According to r²SCAN, CdSnF6 in #148 has a volume of 15 A^3/atom. In experiments on it, the volume is 15.06 Å³/atom (diffraction).
At the r²SCAN level, orthorhombic molybdenum hemicarbide shows an E_f of -0.1 eV/atom. In experiments on Mo2C (Pbcn), the formation enthalpy is -52.3 kJ/mol (orthorhombic, 298 K).
According to r²SCAN, Rb3WO4F in #186 has a crystal density of 4.62 g/cm^3, an E_compound − E_competing phases of 28 meV/atom and an atomisation energy per atom of 4.94 eV/atom.
According to r²SCAN, YPd5Al2 in #139 has an E_f of -1.0 eV/atom.
According to r2SCAN+rVV10, ZrHg in #123 has a volume of 21 A^3/atom. In the lab, it shows a volume of 20.65 Å³/atom (diffraction).
At the r²SCAN level, Li6O(O2)2 in #164 shows a crystal density of 2.17 g/cm^3 and an atomisation energy per atom of 3.72 eV/atom.
According to r²SCAN, magnetoplumbite-type calcium hexaluminate has an electronic dielectric permittivity ε_el (r2SCAN meta-GGA) of 3.08.
According to r²SCAN, HfW2O8 in P-3m1 has an electron density-of-states effective mass of 1.83 m0, a minimum directional electron effective mass of 0.71 m0, a heaviest principal electron mass of 3.83 m0, an energy separation to the next conduction band at the CBM of 0.00 eV, a hole density-of-states effective mass of 14.52 m0 and a smallest principal effective mass of holes of 4.13 m0.
At the r²SCAN level, SrNi3Zn2 in P6/mmm shows a volume of 15 A^3/atom.
At the r2SCAN+U, scaled to measurement level, MgScAlO4 in P2/m shows a Mn⁴⁺ ²E emission energy (r2SCAN+U) of 1.90 eV.
According to r²SCAN, YPt3 in #166 has an E_f of -1.0 eV/atom. In the lab, YPt3 (Pm-3m) shows a formation enthalpy of -347.6 kJ/mol, or -0.9007 eV/atom (direct synthesis calorimetry).
According to r²SCAN, TlAlS2 in #140 has a crystal density of 5.14 g/cm^3, an E_compound − E_competing phases of 39 meV/atom and an atomisation energy per atom of 3.91 eV/atom.
At the GGA-PBE level, Hf2Re in #139 shows a volume of 19 A^3/atom.
At the r²SCAN level, Sr2PdAs in Pmmn shows a magnetic moment of 0.0 Bohr magnetons per atom.
According to r²SCAN, PbFCl-type lanthanum sulfofluoride has an electronic dielectric permittivity ε_el (r2SCAN meta-GGA) of 5.22.
According to r2SCAN+rVV10, Ba2MgSb2 in #62 has a volume of 38 A^3/atom.
At the r²SCAN level, antimony chloride oxide in #14 shows a crystal density of 4.48 g/cm^3, an E_compound − E_competing phases of 27 meV/atom and an atomisation energy per atom of 3.49 eV/atom.
According to r2SCAN+rVV10, Au3TaTe4 in P-43m has a minimum anti-site pair energy of 2.42 eV.
At the r2SCAN+rVV10 level, Sc5Sn4O8F7 in P1 shows a theoretical minimum direct band gap of 2.42 eV.
At the GGA-PBE level, a (0001)-oriented surface of CsY2Te3 in #187 shows an E_vac − E_F of 1.5 eV.
At the r²SCAN level, LiFeP in #129 shows an E_f of -0.6 eV/atom.
According to r2SCAN+U, BaGd2CoO5 in Immm has an E_f of -3.1 eV/atom.
According to r2SCAN+rVV10, LiAlTiO4 in #91 has a volume of 10 A^3/atom.
According to r²SCAN, brannerite-type thorium titanate has a volume of 13 A^3/atom. Experiment gives ThTi2O6 (C2/m) a volume of 12.86 Å³/atom (diffraction).